[DFT (PBE)] ZrMoN2 (P-3m1), +1% uniaxial strain along [0001]: calculated band gap = 0.00 eV
[DFT (PBEsol)] Cs2LiBiBr6 (P4/mmm): calculated band gap = 0.64 eV
[DFT (LDA)] AuBSi (P6_3/mmc): calculated band gap = 0.00 eV
[DFT (PBE)] ordered In0.5Ga0.5N (P3m1), ε_biax = +1.5% in the (0001) plane, all other strains zero: calculated band gap = 0.40 eV [experiment: In0.5Ga0.5N (alloy, wurtzite, P63mc): band gap 1.75 eV (film, 295 K, optical absorption)]